DFT results

Q: What does LDA give for C15 ZrCr2 in Fd-3m?
A: The cell parameter a is 6.986 Å.
When it is measured, a = 7.204 Å (C15).

Task: estimate the vdW-DF3-opt2 result for In₂O₁₆Rb₂Te₆ in P1̄, triclinic.
Answer: cell parameter a 5.782 Å, cell parameter along the b axis 7.557 Å, unit-cell edge length c 11.106 Å, lattice angle α 79.88 deg, beta 89.26 deg and unit-cell parameter γ 69.65 deg

Q: What does r2SCAN+U give for FeKO₂ in Pbca, orthorhombic?
A: The cell parameter a is 5.590 Å, the cell parameter along the b axis is 11.221 Å and the unit-cell edge length c is 15.939 Å.
Experiment gives it a = 5.6, b = 11.26, c = 15.941 Å (320 K, neutron powder diffraction, on the paper's own axes).

Task: estimate the B3LYP result for Zn2GeO4 in R-3.
Answer: cell parameter a 14.407 Å and unit-cell edge length c 9.629 Å
As measured, it has a = 14.19, c = 9.46 Å (R-3).

Q: What does LAK give for InKO₆Te₂ in Pnma, orthorhombic?
A: The cell parameter a is 13.568 Å, the cell parameter along the b axis is 5.877 Å and the unit-cell edge length c is 8.406 Å.
In the lab, it shows a = 13.304, b = 5.834, c = 8.251 Å (298 K, diffraction, on the paper's own axes).

Task: estimate the revTPSS result for Cr₂O₁₂S₃ in R3̄, rhombohedral.
Answer: cell parameter a 8.194 Å and unit-cell edge length c 22.198 Å
Experimentally, it has a = 8.124, c = 21.944 Å (diffraction).

Task: estimate the HSEsol result for Fe3Al in Fm-3m.
Answer: cell parameter a 5.820 Å
In experiments on Fe3Al (Fm-3m), a = 5.78 Å (face-centred cubic).

Q: What does PBE0 give for tetragonal ADA (AsH₆NO₄)?
A: The cell parameter a is 7.495 Å and the unit-cell edge length c is 8.285 Å.
Experimentally, AsH6NO4 (I-42d) has a = 7.7, c = 7.716 Å (tetragonal, paraelectric, 293 K).

Task: estimate the SCAN result for goslarite (ZnSO₄·7H₂O).
Answer: cell parameter a 6.687 Å, cell parameter along the b axis 11.766 Å and unit-cell edge length c 11.908 Å

Q: What does vdW-DF2 give for AuHf₂ in I4/mmm, tetragonal?
A: The cell parameter a is 3.315 Å and the unit-cell edge length c is 11.982 Å.
When AuHf2 (I4/mmm) is measured, a = 3.231, c = 11.606 Å (X-ray powder diffraction).

Q: What does optB86b-vdW give for triclinic CuO₄W?
A: The cell parameter a is 4.705 Å, the cell parameter along the b axis is 4.899 Å, the unit-cell edge length c is 5.905 Å, the lattice angle α is 87.65 deg, the beta is 82.49 deg and the unit-cell parameter γ is 87.07 deg.
Experimentally, it has a = 4.709, b = 5.845, c = 4.884 Å (triclinic cuproscheelite, powder x-ray diffraction, on the paper's own axes).

Task: estimate the AM05 result for antifluorite Na₂Te.
Answer: cell parameter a 7.313 Å
In the lab, it shows a = 7.31 Å (fluorite, X-ray diffraction).